revPBE+D3(BJ) run on PbHgS2 (R3m) (remark: doubtful: it includes the strain energy of another functional's geometry) finished: enthalpy of formation = -0.39 eV per atom
DFT-PBEsol run on orthorhombic MoCoSi (Amm2), +1% uniaxial strain along [001] finished: unit cell dimension a = 7.359 Å, b lattice parameter = 4.777 Å, unit-cell edge length c = 8.217 Å, crystallographic density Dx = 8.415 g/cm³, mean NN distance = 2.401 Å, shortest Mo–neighbor distance in the first coordination shell = 2.658 Å
r2SCAN+rVV10 run on monoclinic Ag₃In₃SnSb (Pm) (remark: doubtful: it includes the strain energy of another functional's geometry) finished: enthalpy of formation = 0.05 eV per atom
HSE06@PBE run on CdHgZn2S4 (P3m1), on the lattice of MgHgZn2S4 finished: calculated electronic band gap = 1.66 eV
DFT-r2SCAN run on cubic Sn (Pm3̄m) finished: B0 = 54 GPa; vs experimental value: Sn (I41/amd): bulk modulus = 53 GPa
GLLB-SC run on orthorhombic SnGeO₄ (Cmmm) finished: calculated minimum direct band gap = 2.882 eV
PET-OMat-S (machine-learned potential) run on tetragonal Sc₂Y₂AlN₅ (I4mm) finished: lowest optical phonon frequency at Γ (imaginary shown as negative) = -257.3 cm-1
DFT-PBE run on LaH3 (Fm-3m), +0.5% uniaxial strain along [110] (remark: without LO-TO splitting) finished: ω_max(Γ) = 939 cm-1
DFT-PBEsol run on cubic AlSb (F4̄3m) finished: crystallographic density Dx = 4.242 g/cm³, mean NN distance = 2.664 Å, unit cell dimension a = 6.152 Å, average nearest-neighbor distance at the 4-coordinate Al site = 2.664 Å; vs experimental value: density = 4.26 g/cm³ (300 K), a = 6.136 Å (sphalerite, 298 K)
DFT-PBE run on 2H-AgGaO₂ finished: B0 = 136 GPa; vs experimental value: AgGaO2 (3-layer polytype, R-3m): bulk modulus = 169 GPa (powder, synchrotron XRD to 9.7 GPa)
RPBE run on MnCoTe2 (P-3m1) finished: lowest optical phonon frequency at Γ (imaginary shown as negative) = 87.34 cm-1
MACE-MPA-0 (machine-learned potential) run on tetragonal ZnSc₂GeO₆ (I4/m) finished: volume = 10.7 Å3/atom
PET-OMat-S (machine-learned potential) run on trigonal InAl₂P₂As (P3m1) finished: volume = 23.5 Å3/atom
DFT-r2SCAN run on SnPb3Ge4 (P-43m) finished: near-Fermi-level density of states (DOS, window half-width ≈ 0.2 eV) = 0.108 states/eV per atom
MS2 run on cubic Sr₂PbHfO₆ (Fm3̄m) finished: electron band mass = 0.31 m_0
DFT-PBEsol run on ZrTiO4 (Pc), +1.5% uniaxial strain along [100] finished: unit cell dimension a = 5.025 Å, b lattice parameter = 4.927 Å, unit-cell edge length c = 5.326 Å, crystallographic density Dx = 5.151 g/cm³, mean NN distance = 1.917 Å, shortest Ti–neighbor distance in the first coordination shell = 1.839 Å; vs experimental value: unstrained ZrTiO4 (orthorhombic, Pbcn): density = 5.15 g/cm³ (theoretical density from unit cell)
DFT-PBEsol run on orthorhombic NbMoRuCo (Pmmm) finished: volume = 14.0 Å3/atom
DFT-r2SCAN run on orthorhombic IrPdSi₂ (Pmn2₁), +3% biaxial strain in the (001) plane finished: unit cell dimension a = 3.615 Å, b lattice parameter = 5.611 Å, unit-cell edge length c = 5.919 Å, crystallographic density Dx = 9.815 g/cm³, mean NN distance = 2.406 Å, shortest Ir–neighbor distance in the first coordination shell = 2.418 Å
WC run on monoclinic Na₄RuIrO₆ (C2), +1.5% uniaxial strain along [100] finished: magnetic moment per atom = 0.25 μB per atom
DFT-PBEsol run on ZrSnO4 (C2) finished: electron band mass = 0.79 m_0
DFT-PBEsol run on tetragonal BaCaTi₂O₆ (P4/mmm), -0.75% biaxial strain in the (001) plane finished: volume = 11.9 Å3/atom
rev-vdW-DF2 run on orthorhombic Sn₂NF (Pmn2₁), -3% uniaxial strain along [100] finished: longest F bond length in the first coordination shell = 2.313 Å, mean lateral strain ε_lat = 0.675 %
DFT-r2SCAN run on monoclinic PtPdNi₂Ge₄ (Pm), -1% biaxial strain in the (001) plane finished: longest Pt bond length in the first coordination shell = 2.942 Å, (001) out-of-plane strain = 1.089 %
PBE+D3(BJ) run on WZ InP finished: θD from elastic constants = 288.6 K; vs experimental value: InP (F-43m): Debye temperature = 425 K (quoted as acoustic-phonon Debye temperature, approximate)
PBE+D3(BJ) run on gray As (R-3m) finished: unit cell dimension a = 3.790 Å, unit-cell edge length c = 10.08 Å, crystallographic density Dx = 5.953 g/cm³, mean NN distance = 2.538 Å, shortest As–neighbor distance in the first coordination shell = 2.538 Å, longest As bond length in the first coordination shell = 2.538 Å; vs experimental value: a = 3.76, c = 10.457 Å (78 K, diffraction), density = 5.73 g/cm³ (grey, trigonal, 298 K)
DFT-PBEsol run on rhombohedral Li₂TaNbO₆ (R3), -0.8% biaxial strain in the (0001) plane finished: volume = 10.3 Å3/atom
DFT-PBE run on BaSrTi2O6 (P4/mmm), +1.5% uniaxial strain along [001], other dimensions held finished: E_strain = 2.256 meV atom⁻¹, axial stress under uniaxial loading (tensile positive) = 4.047 GPa
SCAN run on monoclinic Ca₂Mg₄AsBi₃ (Cm), -1.2% uniaxial strain along [001] finished: electron band mass = 0.07 m_0
PBE+D3(BJ) run on trigonal Hf₂ZrS₆ (P3̄m1), +0.75% uniaxial strain along [1-100] finished: E_strain = 0.511 meV atom⁻¹, axial stress under uniaxial loading (tensile positive) = 1.001 GPa
DFT (LDA) run on tetragonal Na₂Mn₂CS (P4mm) finished: volume = 17.2 Å3/atom
B3LYP run on CaSn3O4 (Cm), at 2 GPa finished: calculated minimum direct band gap = 2.223 eV
DFT (LDA) run on tetragonal Ga₇As₆Sb (I4̄m2) finished: enthalpy of formation = -0.29 eV per atom